ScInO3 in R3c, no. 161, biaxial ε∥ = -1.5%, (0001) plane by PBE → strain energy 5.614 meV/atom, direction-averaged in-plane stress σip (positive for tension) -4.813 GPa
ordered Hg0.25Zn0.75Se in P3m1, no. 156 by PBEsol → ΔEf -0.53 eV per atom
Hf4Ni3Sb2As6 in P-4m2, no. 115 by PBE → ΔEf -0.56 eV per atom
GaAl2AsSb2 in Imm2, no. 44 by PW91 (remark: doubtful) → electron effective mass 0.06 m₀
alpha-GeTe, biaxial ε∥ = -1.5%, (0001) plane by PBEsol (remark: doubtful: the gap is so narrow that the bands may be inverted) → orientationally averaged effective hole mass (harmonic average) 0.117 m₀; vs experiment: GeTe (R3m): hole mass 0.3 m_e (2e+20 carriers per cm³, density-of-states)
InGaS2 in P-6m2, +4.5% biaxial strain in the (0001) plane, other dimensions held by PBE+D3(BJ) (remark: doubtful) → min. optical phonon freq. at Γ (imag. as negative) 24.92 cm⁻¹
Zn3P2 in Ia-3, no. 206 by PET-OMat-S (machine-learned potential) → ΔEf -0.18 eV per atom; vs experiment: Zn3P2 (P42/nmc): formation enthalpy -38 kcal/mol (298 K)
ordered Hf0.5Zr0.5Se2, sheet by LAK → electron affinity χ 4.97 eV
RbCdCl3 in P6_3mc, no. 186 by LDA (remark: doubtful) → orientationally averaged effective hole mass (harmonic average) 0.971 m₀
HgZn3S2Te2 in P3m1 by PBEsol+D3 (remark: doubtful: it includes the strain energy of another functional's geometry) → ΔEf -0.41 eV per atom
Ni3Si in Pm-3m by PBEsol → average Fermi velocity 1.661 10⁵ m/s, isotropic shear modulus μ (Hill approximation) 118.2 GPa, Young's modulus (Voigt–Reuss–Hill average) 304.5 GPa, elastic stiffness coefficient c11 352.5 GPa, elastic stiffness coefficient c12 182.9 GPa, elastic stiffness coefficient c44 147.7 GPa; vs experiment: Young's modulus 139.3 GPa
PbCdSeTe in P3m1, no. 156 by PBEsol (remark: doubtful: it includes the strain energy of another functional's geometry) → ΔEf -0.30 eV per atom
ordered Cd0.5Hg0.5S in P3m1, no. 156 by HSE06@PBE → calculated band-gap energy 1.11 eV
Si2CGe in P3m1, no. 156, +3% [11-20]/[1-100] shear strain by PBE → N(E) within ~0.4 eV of EF 0.189 states/eV per atom, strain energy 1.790 meV/atom, shear component of the stress tensor 1.392 GPa
Ga3Al2Sb3Bi2 in R3m, no. 160, biaxial ε∥ = +1%, (0001) plane by PBEsol → unit cell dimension a 4.437 Å, c 53.51 Å, ρ 5.715 g/cm³, average nearest-neighbor distance 2.685 Å, minimum first-shell coordination distance d_min of Ga 2.654 Å, longest center-to-vertex distance in the Ga coordination polyhedron 2.736 Å
HfMoCN in P3m1, no. 156 by r²SCAN → average volume per atom 11.6 A^3/atom
chalcopyrite CdSnP2, in the CdSnAs2 lattice by LDA (remark: doubtful) → elastic stiffness coefficient c44 37.88 GPa, Voigt-Reuss-Hill Poisson ratio ν_VRH 0.191, longitudinal sound velocity vl (polycrystalline) 4.191 km s⁻¹, polycrystalline transverse sound velocity 2.590 km s⁻¹, Debye temperature from elastic constants 282.9 K; vs experiment: unstrained CdSnP2 (chalcopyrite, I-42d): Debye temperature 264 K
ordered Sc0.75Al0.25N in P-43m, no. 215, under uniaxial strain of -0.75% in the [110] direction by r²SCAN → orientationally averaged effective hole mass (harmonic average) 1.950 m₀, strain energy 0.409 meV/atom, uniaxial stress σ (positive in tension) -1.164 GPa
Ba3Al2Si2 in Immm, -1% biaxial strain in the (001) plane by r²SCAN → unit cell dimension a 4.263 Å, cell parameter along the b axis 5.090 Å, c 20.09 Å, ρ 3.978 g/cm³, average nearest-neighbor distance 2.950 Å, minimum first-shell coordination distance d_min of Al 2.531 Å; vs experiment: Ba3Al2Si2 (Immm): a = 4.204, b = 5.081, c = 19.57 Å (diffraction, on the paper's own axes)
PbTiO2Te in P4mm, no. 99 by PBEsol (remark: without LO-TO splitting) → ω_max(Γ) 419 cm⁻¹
Th2Tl in I4/mcm, no. 140 by r2SCAN+D3(BJ)-ATM → N(E) within ~0.2 eV of EF 0.969 states/eV per atom
NaGaSe2 in I-42d, no. 122 by PBEsol → ΔEf -0.82 eV per atom
Ta2CSi in Pmmn, at 3 GPa by LDA (VWN) → N(E) within ~0.2 eV of EF 0.518 states/eV per atom
CsCl-type LaHg, biaxial ε∥ = +1.5%, (001) plane by CHGNet 0.3.0 (machine-learned potential) → strain energy 0.206 meV/atom, direction-averaged in-plane stress σip (positive for tension) 0.144 GPa
CoGe in Pm-3m, no. 221 by LDA → average volume per atom 11.6 A^3/atom
Sn2Pt2S4Te3Se, sheet, +3% uniaxial strain along the shortest lattice vector by HSEsol (remark: doubtful: the step to a band edge, which was taken from another method's bands, may not hold here) → calculated band-gap energy 0.00 eV
YScGa2O6 in P2_1/c, no. 14 by PBE → orientationally averaged effective hole mass (harmonic average) 1.178 m₀
GaAl5P3As3 in P3m1, -1% biaxial strain in the (0001) plane by PBE0@PBE → calculated band-gap energy 2.58 eV
TiVCo2Si2 in P2_1/m, no. 11, biaxial ε∥ = +2%, (001) plane by LDA → longest center-to-vertex distance in the Co coordination polyhedron 2.310 Å, strain perpendicular to the (001) plane -1.498 %
ordered MoSe0.75S1.25 in Cm, no. 8 by r2SCAN+D3(BJ) → average volume per atom 18.9 A^3/atom
Pb2SnHf3O9 in P-3m1, no. 164 by PBEsol → average volume per atom 14.0 A^3/atom
ZrVN2 in P4/mmm, no. 123 by MACE-MPA-0 (machine-learned potential) (remark: not the ground state) → bulk elastic modulus 230 GPa